DFT results

Task: estimate the PBEsol result for TaW2C3 in P-6m2.
Answer: density of states within about 0.2 eV of the Fermi level 0.349 states/eV per atom, shear modulus (Hill average) 237.7 GPa, Young's modulus (Hill average) 587.7 GPa, elastic constant C11 646.0 GPa, elastic constant C12 237.9 GPa and elastic constant C13 171.0 GPa

Task: estimate the MS2 result for A15 V3Si (on the lattice of V3Ge).
Answer: density of states within about 0.2 eV of the Fermi level 1.465 states/eV per atom

Q: What does PBE give for Mo in Im-3m (at 2.5 GPa)?
A: The density of states within about 0.2 eV of the Fermi level is 0.630 states/eV per atom, the mean Fermi velocity is 7.812 10⁵ m/s, the shear modulus (Hill average) is 120.8 GPa, the Young's modulus (Hill average) is 315.6 GPa, the elastic constant C11 is 475.3 GPa and the elastic constant C12 is 169.9 GPa.
Measurements on Mo (Im-3m) at ambient pressure find a shear modulus of 120 GPa (polycrystal, arc-cast) and a C12 of 176 GPa (single crystal, 293 K, ultrasonic). Measurements on Mo (bcc, Im-3m) at ambient pressure find a Young's modulus of 320 GPa and a C11 of 460 GPa (single crystal, 298 K).

Task: estimate the LDA (VWN) result for bcc Na (at 8 GPa).
Answer: density of states within about 0.2 eV of the Fermi level 0.356 states/eV per atom, mean Fermi velocity 11.80 10⁵ m/s, Drude plasma energy (mean over directions) 7.372 eV and resistivity times mean free path, ρλ (mean over directions) 10.38 10⁻¹⁶ Ω m²
As measured, Na (Im-3m) at ambient pressure has a plasma energy of 5.91 eV (from optical plasma edge, core polarisation neglected).

Task: estimate the r²SCAN result for B2 PdMg.
Answer: density of states within about 0.2 eV of the Fermi level 0.408 states/eV per atom, Drude plasma energy (mean over directions) 7.803 eV and resistivity times mean free path, ρλ (mean over directions) 8.046 10⁻¹⁶ Ω m²

Task: estimate the PBE result for B1 ZrC (+3% uniaxial strain along [110]).
Answer: density of states within about 0.2 eV of the Fermi level 0.152 states/eV per atom, mean Fermi velocity 5.416 10⁵ m/s, Drude plasma energy (mean over directions) 3.209 eV, resistivity times mean free path, ρλ (mean over directions) 30.88 10⁻¹⁶ Ω m², energy relative to the unstrained cell 13.51 meV/atom and uniaxial stress, positive in tension 10.80 GPa

Task: estimate the PBE+SOC result for B1 HfN (-1.2% biaxial strain in the (110) plane).
Answer: density of states within about 0.2 eV of the Fermi level 0.291 states/eV per atom and mean Fermi velocity 10.89 10⁵ m/s

Task: estimate the r²SCAN result for cubic LaH2 (-1.5% biaxial strain in the (001) plane).
Answer: density of states within about 0.2 eV of the Fermi level 0.301 states/eV per atom, mean Fermi velocity 5.376 10⁵ m/s, Drude plasma energy (mean over directions) 4.009 eV, Drude plasma energy (in the basal plane) 4.066 eV, Drude plasma energy (along c) 3.892 eV and resistivity times mean free path, ρλ (mean over directions) 17.14 10⁻¹⁶ Ω m²
When LaH2 (Fm-3m) is measured, the plasma energy is 3.88 eV (film, ellipsometry).

Task: estimate the r²SCAN result for Ru2AlTi in P4/mmm.
Answer: density of states within about 0.2 eV of the Fermi level 0.592 states/eV per atom and mean Fermi velocity 3.986 10⁵ m/s

Task: estimate the r²SCAN result for VSi3 in I4/mmm.
Answer: density of states within about 0.2 eV of the Fermi level 0.686 states/eV per atom

Task: estimate the r²SCAN result for Ru2TiTa in P4/mmm.
Answer: density of states within about 0.2 eV of the Fermi level 0.723 states/eV per atom, mean Fermi velocity 3.328 10⁵ m/s, Drude plasma energy (mean over directions) 4.500 eV, Drude plasma energy (in the basal plane) 4.458 eV, Drude plasma energy (along c) 4.582 eV and resistivity times mean free path, ρλ (mean over directions) 10.83 10⁻¹⁶ Ω m²

Q: What does WC give for hcp Cd?
A: The density of states within about 0.2 eV of the Fermi level is 0.221 states/eV per atom and the mean Fermi velocity is 14.15 10⁵ m/s.

Task: estimate the PBEsol result for B11 AgZr (+1.2% uniaxial strain along [110]).
Answer: density of states within about 0.2 eV of the Fermi level 0.566 states/eV per atom, mean Fermi velocity 4.708 10⁵ m/s, Drude plasma energy (mean over directions) 4.541 eV, resistivity times mean free path, ρλ (mean over directions) 12.81 10⁻¹⁶ Ω m², energy relative to the unstrained cell 1.327 meV/atom and uniaxial stress, positive in tension 1.725 GPa

Q: What does PBEsol give for Al3Ru2 in I4/mmm (on the lattice of W2Al3)?
A: The density of states within about 0.2 eV of the Fermi level is 0.299 states/eV per atom, the Drude plasma energy (mean over directions) is 3.817 eV, the Drude plasma energy (in the basal plane) is 4.418 eV, the Drude plasma energy (along c) is 2.166 eV, the resistivity times mean free path, ρλ (mean over directions) is 18.87 10⁻¹⁶ Ω m² and the resistivity times mean free path, ρλ (in the basal plane) is 14.40 10⁻¹⁶ Ω m².

Task: estimate the revPBE result for AgCuIn in F-43m.
Answer: density of states within about 0.2 eV of the Fermi level 0.401 states/eV per atom and mean Fermi velocity 11.16 10⁵ m/s

Q: What does r²SCAN give for W (-3% biaxial strain in the (001) plane, other dimensions held)?
A: The density of states within about 0.2 eV of the Fermi level is 0.402 states/eV per atom, the mean Fermi velocity is 9.101 10⁵ m/s, the Drude plasma energy (mean over directions) is 8.191 eV, the Drude plasma energy (in the basal plane) is 8.257 eV, the Drude plasma energy (along c) is 8.057 eV and the resistivity times mean free path, ρλ (mean over directions) is 7.795 10⁻¹⁶ Ω m².
When W (Im-3m) is measured, the product of resistivity and mean free path is 10.1 10⁻¹⁶ Ω m² (film, by Fuchs' model, Fuchs-Sondheimer fit of resistivity against thickness). When unstrained W (Im-3m) is measured, the plasma energy is 6.41 eV (Drude fit by eye to infrared optical constants), the plasma energy is 7 eV (infrared surface-wave interferometry) and the plasma energy is 6.4 eV.

Task: estimate the LAK result for HfWTiC in P-6m2.
Answer: density of states within about 0.2 eV of the Fermi level 0.762 states/eV per atom

Q: What does PBE give for C11b Ni2Ta (+2% uniaxial strain along [110], other dimensions held)?
A: The density of states within about 0.2 eV of the Fermi level is 0.436 states/eV per atom and the mean Fermi velocity is 4.178 10⁵ m/s.

Task: estimate the LDA result for Zn2CaSb2 in P-3m1.
Answer: density of states within about 0.2 eV of the Fermi level 0.047 states/eV per atom

Q: What does r²SCAN give for Ag2Sc in I4/mmm?
A: The density of states within about 0.2 eV of the Fermi level is 0.371 states/eV per atom and the mean Fermi velocity is 5.517 10⁵ m/s.

Task: estimate the r²SCAN result for NaCl-type ScS (+3% biaxial strain in the (111) plane).
Answer: density of states within about 0.2 eV of the Fermi level 0.517 states/eV per atom, mean Fermi velocity 7.239 10⁵ m/s, Drude plasma energy (mean over directions) 6.403 eV, Drude plasma energy (in the basal plane) 6.385 eV, Drude plasma energy (along c) 6.439 eV and resistivity times mean free path, ρλ (mean over directions) 9.162 10⁻¹⁶ Ω m²

Task: estimate the optB88-vdW result for Pd2CaP2 in I4/mmm.
Answer: density of states within about 0.2 eV of the Fermi level 0.380 states/eV per atom

Q: What does WC give for Ag (-1.5% biaxial strain in the (001) plane)?
A: The density of states within about 0.2 eV of the Fermi level is 0.262 states/eV per atom, the mean Fermi velocity is 14.16 10⁵ m/s, the Drude plasma energy (mean over directions) is 9.237 eV, the Drude plasma energy (in the basal plane) is 9.234 eV, the Drude plasma energy (along c) is 9.243 eV and the resistivity times mean free path, ρλ (mean over directions) is 8.336 10⁻¹⁶ Ω m².
As measured, unstrained Ag (Fm-3m) has a plasma energy of 9.1 eV (Drude model parameter), a plasma energy of 9.2 eV (Drude plasma energy) and a plasma energy of 9.2 eV (optical constants).

Task: estimate the optB88-vdW result for rock salt SnAs in Fm-3m.
Answer: density of states within about 0.2 eV of the Fermi level 0.357 states/eV per atom and mean Fermi velocity 13.60 10⁵ m/s